(10-10)-oriented alpha-UO3 surface in No. 164, 9.8 Å thick film by r²SCAN+D3(BJ) → calculated electronic band gap 1.88 eV [measured: UO3 (P-3m1): band gap = 2.26 eV (film, UV-vis spectroscopy)]
Ta2Nb2C3, slab cut parallel to the (11-20) plane, approximately 8 Å thick, indexed in the ordered unit cell, with W on the outermost Ta sites by PBEsol → calculated electronic band gap 0.00 eV